{"compound": "ordered Ba₀.₅Sr₀.₅Au₅", "space_group": "P6/mmm, no. 191", "system": "-1.6% strain applied along the [0001] axis", "method": "PBEsol", "remark": "doubtful: the k-mesh, or the interpolation on it, may be too coarse", "a-axis lattice constant [Å]": 5.673, "cell parameter along the c axis [Å]": 9.027, "mean nearest-neighbor separation [Å]": 2.865, "shortest Au nearest-neighbour distance [Å]": 2.779, "maximum first-shell bond length around gold [Å]": 2.837}
{"compound": "MgW", "space_group": "Cmmm", "system": "-1% biaxial strain in the (010) plane", "method": "PBEsol", "maximum first-shell bond length around magnesium [Å]": 3.321, "strain component in the direction normal to (010) [%]": 0.650}
{"compound": "HfWB2", "space_group": "Amm2", "method": "LDA", "E_f [eV/atom]": -0.72}
{"compound": "PbSi₃C₃Sn", "space_group": "P3m1, no. 156", "system": "under +3% shear between [1-100] and [0001]", "method": "LDA", "calculated energy gap [eV]": 0.00}
{"compound": "MoRu", "space_group": "P-6m2, no. 187", "method": "PBE", "mean density of states in a window of roughly ±0.2 eV centred on EF [states/eV per atom]": 0.925, "average vF [10⁵ m/s]": 4.935, "energy per atom referenced to the P-3m1 structure [meV atom⁻¹]": -53.23}
{"compound": "MoReS₂Se₂", "space_group": "P-6m2, no. 187", "method": "PBE+D3(BJ)", "V/N [Å³/atom]": 17.9}
{"compound": "ordered TiSi₀.₅Ge₀.₅", "space_group": "Pmma, no. 51", "system": "under biaxial strain of +3% in the (100) plane", "method": "PBEsol", "a-axis lattice constant [Å]": 6.279, "b [Å]": 3.596, "cell parameter along the c axis [Å]": 6.185, "mass per unit volume [g/cm^3]": 4.672, "mean nearest-neighbor separation [Å]": 2.595, "shortest Ge nearest-neighbour distance [Å]": 2.596}
{"compound": "PdNi₃Ge₄", "space_group": "Pm, no. 6", "system": "-2.4% strain applied along the [100] axis", "method": "PET-OMat-S (machine-learned potential)", "V/N [Å³/atom]": 14.4}
{"compound": "WSe₃", "space_group": "P4/nmm, no. 129", "method": "MS2", "V/N [Å³/atom]": 35.1}
{"compound": "B20 MnSi", "space_group": "P2₁3, no. 198", "system": "+2% strain applied along the [110] axis", "method": "PBE", "net magnetic moment μ [μB/atom]": 0.49, "experimental value": "unstrained MnSi (P213): saturation moment per atom 0.2 μB (magnetization measurement)"}
{"compound": "ordered Cd₀.₅Hg₀.₅S₀.₅Te₀.₅", "space_group": "Pmm2, no. 25", "system": "under biaxial strain of +2% in the (001) plane", "method": "PET-MAD-S 1.6 (machine-learned potential)", "V/N [Å³/atom]": 30.6}
{"compound": "AlN", "space_group": "F-43m, no. 216", "system": "under biaxial strain of +2% in the (111) plane", "method": "MEAM (force field)", "strain energy [meV atom⁻¹]": 9.328, "average in-plane stress (σxx + σyy)/2 (tensile > 0) [GPa]": 6.975}
{"compound": "ordered Sn₀.₆₂₅Ge₀.₃₇₅", "space_group": "Cm, no. 8", "system": "Cm-type order, 75% pairs of dissimilar atoms", "method": "r2SCAN", "a-axis lattice constant [Å]": 16.37, "b [Å]": 4.397, "cell parameter along the c axis [Å]": 7.620, "mass per unit volume [g/cm^3]": 5.548, "mean nearest-neighbor separation [Å]": 2.677, "lattice angle β of the conventional cell [deg]": 117.7}
{"compound": "MnTlOF₃", "space_group": "P2₁, no. 4", "method": "PBE+U", "E_f [eV/atom]": -2.16}
{"compound": "MgZnCl4", "system": "sheet", "method": "PET-OMat-S (machine-learned potential)", "E_f [eV/atom]": -1.66}
{"compound": "ordered AlAs₀.₅Sb₀.₅", "space_group": "R3m, no. 160", "system": "under +3% shear between [1-100] and [0001]", "method": "LDA", "remark": "without LO-TO splitting", "top zone-centre optical mode [cm-1]": 361}
{"compound": "zinc-blende InAs", "space_group": "F-43m", "system": "+0.75% uniaxial strain along [111]", "method": "PET-OMat-S (machine-learned potential)", "V/N [Å³/atom]": 29.8, "experimental value": "unstrained InAs (F-43m): volume 27.79 Å³/atom (diffraction)"}
{"compound": "wurtzite GaN", "space_group": "P63mc", "system": "+2.4% uniaxial strain along [1-100]", "method": "PET-OMAD-S (machine-learned potential)", "remark": "without LO-TO splitting", "top zone-centre optical mode [cm-1]": 668, "experimental value": "unstrained GaN (P63mc): highest zone-centre phonon 692 cm⁻¹ (300 K, inelastic x-ray scattering)"}
{"compound": "Mg₃CTe", "space_group": "Pm-3m, no. 221", "system": "under biaxial strain of +2.4% in the (001) plane", "method": "PBEsol", "strain energy [meV atom⁻¹]": 8.809, "average in-plane stress (σxx + σyy)/2 (tensile > 0) [GPa]": 3.197}
{"compound": "half-Heusler HfNiSi", "method": "r2SCAN", "directionally averaged hole effective mass (harmonic mean) [mₑ]": 0.622}
{"compound": "K₂AgNiF₆", "space_group": "Fm-3m, no. 225", "method": "PBE+U", "a-axis lattice constant [Å]": 8.462}
{"compound": "La₂TeI₂", "system": "nanosheet", "method": "PBE+D3", "mean density of states in a window of roughly ±0.2 eV centred on EF [states/eV per atom]": 0.472}
{"compound": "gamma-TiAl", "method": "PBE", "remark": "without LO-TO splitting", "top zone-centre optical mode [cm-1]": 301}
{"compound": "Cd3ZnS2Se2", "space_group": "R3m", "system": "-1.5% biaxial strain in the (11-20) plane", "method": "PBEsol", "directionally averaged hole effective mass (harmonic mean) [mₑ]": 0.220, "strain energy [meV atom⁻¹]": 3.482, "average in-plane stress (σxx + σyy)/2 (tensile > 0) [GPa]": -1.351}